{"compound": "Ti₃Ta₃C₄Si₂", "space_group": "P3m1", "method": "PET-OMAD-S (machine-learned potential)", "volume [Å³/atom]": 12}
{"compound": "Hf₂FeCoAl₈", "space_group": "I4/mmm", "method": "PET-OMat-S (machine-learned potential)", "volume [Å³/atom]": 15}
{"compound": "BaGa2S2Te2", "space_group": "Cccm", "method": "DFT-PBEsol", "volume [Å³/atom]": 30}
{"compound": "α-SrSiO3", "space_group": "C2/c", "system": "-0.8% biaxial strain in the (100) plane", "expt.": "unstrained SrSiO3 (C2/c): volume = 14.87 Å³/atom (293 K, diffraction)", "method": "rigid-ion Morse (force field)", "volume [Å³/atom]": 15}
{"compound": "NbTiMo₄", "space_group": "P3m1", "method": "DFT-HSE06", "volume [Å³/atom]": 16}
{"compound": "B3 beryllium telluride", "system": "+2.4% biaxial strain in the (110) plane", "method": "r2SCAN+D3(BJ)", "volume [Å³/atom]": 23}
{"compound": "layered hexagonal MgMoN₂", "system": "+3% biaxial strain in the (10-10) plane", "expt.": "unstrained MgMoN2 (P63/mmc): volume = 9.68 Å³/atom (298 K, diffraction)", "method": "r2SCAN+D3(BJ)", "volume [Å³/atom]": 10}
{"compound": "GaBNAs", "space_group": "P6̄m2", "system": "-1% biaxial strain in the (0001) plane", "method": "PET-OMAD-S+D3(BJ) (machine-learned potential)", "volume [Å³/atom]": 15}
{"compound": "Sn₂TiS₂Se₄", "space_group": "P3̄m1", "system": "-1.5% biaxial strain in the (0001) plane", "method": "r2SCAN+D3(BJ)", "volume [Å³/atom]": 23}
{"compound": "NaLaScNbO₆", "space_group": "R3", "method": "MACE-MPA-0 (machine-learned potential)", "volume [Å³/atom]": 14}
{"compound": "tin diselenide (SnSe₂)", "space_group": "Fd3̄m", "expt.": "SnSe2 (P-3m1): volume = 25.64 Å³/atom (diffraction)", "method": "DFT (LDA)", "volume [Å³/atom]": 26}
{"compound": "Cu₂SiS₂Se", "space_group": "Imm2", "method": "DFT-PBEsol", "volume [Å³/atom]": 18}
{"compound": "Ca₂GeSe₃", "space_group": "P3̄m1", "method": "WC", "volume [Å³/atom]": 24}
{"compound": "ZrPdAg", "space_group": "P4/nmm", "method": "DFT (LDA)", "volume [Å³/atom]": 17}
{"compound": "MgScRuCu", "space_group": "F4̄3m", "method": "HSE12s", "volume [Å³/atom]": 16}
{"compound": "CaPtPb₂O₆", "space_group": "Cmmm", "system": "at 2.5 GPa", "method": "DFT-r2SCAN", "volume [Å³/atom]": 14}